Simulation summary

DFT-PBEsol predicts that MoFe<sub>3</sub> (space group Pm-3n, #223) has a magnetic moment of 1.4 μ_B/atom.
rVV10 predicts that C6H15Cl3CuN2O (space group Pna21) has a magnetic moment of 0.0 μ_B/atom.
EV93 gives Co5AlCu (space group I4mm) (+0.8% biaxial strain in the (001) plane) a magnetic moment of 1.0 μ_B/atom.
DFT-PBEsol predicts that VBSbO (space group P4/nmm) has a magnetic moment of 0.6 μ_B/atom.
PBEsol+SOC predicts that Ga<sub>3</sub>NiMn<sub>2</sub> (space group P4/mmm, #123) has a magnetic moment of 0.7 μ_B/atom.
DFT-HSE06 predicts that Ni<sub>4</sub>Pd<sub>4</sub>Fe (space group C2/m, #12) has a magnetic moment of 0.9 μ_B/atom.
DFT-r2SCAN predicts that Pd<sub>4</sub>CoFe<sub>3</sub> (space group P4/mmm, #123) has a magnetic moment of 1.6 μ_B/atom.
DFT-HSE06 predicts that NiCoFe<sub>10</sub> (space group P-1, #2) has a magnetic moment of 2.6 μ_B/atom.
DFT (LDA) predicts that PtCo (space group P-3m1, #164) (keeping the CoNi lattice) has a magnetic moment of 0.9 μ_B/atom. When unstrained PtCo (L1_0, P4/mmm) is measured, the saturation moment per atom is 0.95 μB (sample only partially ordered, neutron diffraction).
r2SCAN+rVV10 gives Ni<sub>6</sub>PtCo (space group P-6m2, #187) a magnetic moment of 0.9 μ_B/atom.
N12 predicts that Rb3CrTe4 (space group I-43m) has a magnetic moment of 0.1 μ_B/atom.
DFT-HSE06 gives U<sub>4</sub>Te<sub>3</sub>O<sub>4</sub> (space group I4/mmm, #139) (uniaxially strained by +4.5% along [001], zero transverse strain) a magnetic moment of 0.9 μ_B/atom.
DFT-r2SCAN predicts that AgNi<sub>3</sub> (space group Pmm2, #25) has a magnetic moment of 0.5 μ_B/atom.
DFT (LDA) gives CrNa<sub>3</sub>I<sub>6</sub> (space group P-31c, #163) a magnetic moment of 0.3 μ_B/atom.
DFT-PBEsol gives Al<sub>2</sub>Rh<sub>3</sub>Fe (space group P4/mmm, #123) ((001) plane strained biaxially by -0.8%) a magnetic moment of 0.7 μ_B/atom.
HISS predicts that Ca2Co3Cd (space group R-3m) (spins up-up-down) has a magnetic moment of 0.3 μ_B/atom.
BEEF-vdW predicts that BiGd<sub>4</sub>SbC<sub>4</sub> (space group P4/mmm, #123) has a magnetic moment of 2.8 μ_B/atom.
vdW-DF-C09 predicts that CuFeBi (space group P4/nmm) has a magnetic moment of 0.8 μ_B/atom.
DFT-r2SCAN gives NiPt<sub>5</sub> (space group P4/mmm, #123) (ferromagnetic (001) planes stacked antiferromagnetically) (remark: doubtful) a magnetic moment of 0.0 μ_B/atom.
DFT-r2SCAN predicts that RhHgF<sub>6</sub> (space group R-3, #148) has a magnetic moment of 0.1 μ_B/atom.
DFT-HSE06 gives UPSe (space group P4/nmm, #129) a magnetic moment of 0.7 μ_B/atom. As measured, UPSe (I4/mmm) has a saturation moment per atom of 0.3433 μB (5 K, spontaneous moment from easy-axis magnetisation).
PBEsol+SOC gives Al<sub>4</sub>Co<sub>3</sub> (space group I4/mmm, #139) ((001) plane strained biaxially by +1.5%) a magnetic moment of 0.3 μ_B/atom.
DFT-r2SCAN gives 2H-CrCuO<sub>2</sub> ((0001) plane strained biaxially by +1.5%) a magnetic moment of 0.8 μ_B/atom.
DFT-r2SCAN gives ReNCl (space group P4/nmm) a magnetic moment of 0.3 μ_B/atom.